First-principles data

compound; symmetry; case; lab value; method; remark; theoretical bandgap [eV]
CsRbK2O2; Pmn21; -; -; r2SCAN; -; 2.89
CsCdScSe3; Cmcm; -; -; r2SCAN+rVV10; -; 1.96
tetragonal RbAgBr3; I4/mmm, #139; -; -; HSE06; -; 0.00
tetragonal Mn3FeTe4; I-42m, #121; -; -; HSE06; -; 2.41
tetragonal germanium tetrafluoride (GeF4); I4/mmm, #139; NM calculation; -; r2SCAN; -; 4.92
orthorhombic SrNb3O6; Immm, #71; -; -; r2SCAN; -; 0.00
tetragonal SmMgSn; I4/mmm, #139; -; -; r2SCAN; 4f levels left out; 0.00
rock salt lithium chloride; Fm-3m, #225; -; band gap = 9.4 eV (NaCl structure); PBE; -; 6.26
hexagonal lanthanum oxysulfide; -; -; -; HSE06; -; 4.13
cadmium telluride (CdTe); -; -; band gap = 1.45 eV (298 K); DD-r2SCANH with spin-orbit coupling; -; 1.53
cubic ZrVF6; Fm-3m, #225; -; -; HSE06; -; 3.16
CuSe2O5; C2/c; -; -; r2SCAN+rVV10; -; 1.54
BiCuP2Se6; P-31c; -; band gap = 1.2 eV (powder, 295 K, diffuse reflectance); HSE06; -; 1.69
monoclinic Y2ICl2; C2/m, #12; -; -; HSE06; -; 1.11
CsNaIn2Te4; P4/nbm; -; -; HSE06; -; 1.49
triclinic LiBaAsP6; P-1, #2; -; -; HSE06; -; 2.26
LaOs3BeB; P63/mmc; -; -; r2SCAN; -; 0.00
monoclinic Cu3InSnSe5; Cm, #8; -; -; r2SCAN+rVV10; -; 0.00
Cs2SnAs2; Ibam; -; -; HSE06; -; 1.58
Lu2NiCoO6; P21/c; -; -; HSE06; -; 2.26
CsMgBr3; P63/mmc; -; -; HSE06; -; 5.30
Ni3SnP6; P2/m; -; -; r2SCAN; -; 0.00
trigonal Ca2SBr2; P-3m1, #164; -; -; G0W0 with spin-orbit coupling; -; 5.97
trigonal TlPd2Se3; P-3m1, #164; -; -; HSE06; -; 0.10